DFT results

monoclinic ScCu<sub>2</sub>YTe<sub>4</sub> in No. 10, neutral Cu vacancy | r²SCAN+rVV10 | total magnetic moment change ΔM upon vacancy formation 0.00 μB
CuV16Si7O56 in R-3 | DFT (r2SCAN) | average volume per atom 13.6 A^3/atom
MnPt6Cu in Fm-3m | DFT (r2SCAN) | formation energy -0.31 eV per atom
CsSrP in P4/nmm | DFT (r2SCAN) | D<sub>calc</sub> 3.56 g/cm3 | E<sub>hull</sub> (compound itself excluded from the hull) -63 meV per atom | atomisation energy per atom 2.87 eV per atom
Ag3SbS4 in I-42m, (101) surface | DFT (r2SCAN) (remark: perhaps lowered by a distortion) | surface energy 0.26 J/m2
Ca3Pt2Ga in Fd-3m | DFT (PBEsol) | D<sub>calc</sub> 7.38 g/cm3 | E<sub>hull</sub> (compound itself excluded from the hull) 160 meV per atom | Fermi-level density of states 0.56 per eV per atom
monoclinic Cu<sub>2</sub>Sc<sub>5</sub> in No. 15 | DFT (r2SCAN) | bulk modulus K 65 GPa
monoclinic GaBeTa(001) surface in No. 12 | DFT (r2SCAN) | work function 4.77 eV
Zr2Be17 in R-3m, (11-20) surface | r²SCAN+rVV10 | surface energy 2.83 J/m2
Y3MgZn4 in P4/mmm | r²SCAN+rVV10 | surface energy weighted by Wulff facet area fractions 1.27 J/m2 | area fraction of the dominant facet family in the Wulff shape 28 % | equilibrium morphology flatness 1 | elongation of the Wulff shape 1.01 | sphericity of the Wulff shape 0.95 | ΔE<sub>f</sub> (5 nm particle) -0.098 eV per atom
BaPd3Cu2 in P6/mmm, (20-21) surface | r²SCAN+rVV10 | surface energy 1.49 J/m2
triclinic PbRb<sub>2</sub>O<sub>2</sub> in No. 2 | hybrid DFT (HSE06) | calculated minimum direct band gap 2.70 eV | calculated energy gap including spin-orbit interaction 2.69 eV
Lu2O2(O2) in C2/m | hybrid DFT (HSE06) | calculated bandgap 5.94 eV
Li3BN2 in P21/c | derived from HSE06, and from the study of self-trapping (r²SCAN, with the carrier's self-interaction removed), with any spin-orbit correction | calculated band gap (including any spin-orbit correction) minus the self-trapped electron level depth 2.74 eV
hexagonal GaRhTa(11-24) surface in No. 194 | DFT (r2SCAN) | work function 4.42 eV
orthorhombic Cr<sub>3</sub>B<sub>4</sub> in No. 71 | DFT (r2SCAN) | magnetic moment 0.00 μ_B/atom
monoclinic IrZnCa<sub>2</sub>O<sub>6</sub>(011) surface in No. 14 | DFT (r2SCAN) | surface energy 1.07 J/m2
CaMg2As2 in P-3m1 | DFT (r2SCAN) | average volume per atom 23.3 A^3/atom [experimental value: volume 23.26 Å³/atom (diffraction)]
cubic Al<sub>4</sub>InLiS<sub>8</sub> in No. 216 | DFT (r2SCAN) | formation energy -1.23 eV per atom
monoclinic Al<sub>6</sub>La<sub>4</sub>O<sub>15</sub>(20-1) surface in No. 15 | DFT (r2SCAN) | surface energy 1.31 J/m2
In4As3Se in Pm-3m, (210) surface | r²SCAN+rVV10 | surface energy 0.68 J/m2
triclinic ZrBiO<sub>3</sub>F in No. 2 | r²SCAN+rVV10 | formation energy -2.81 eV per atom
CaPdBi in Pnma, (201) surface | r²SCAN+rVV10 | surface energy 0.91 J/m2
orthorhombic Sn<sub>2</sub>NaSe<sub>3</sub>(103) surface in No. 71 | r²SCAN+rVV10 | surface energy 0.35 J/m2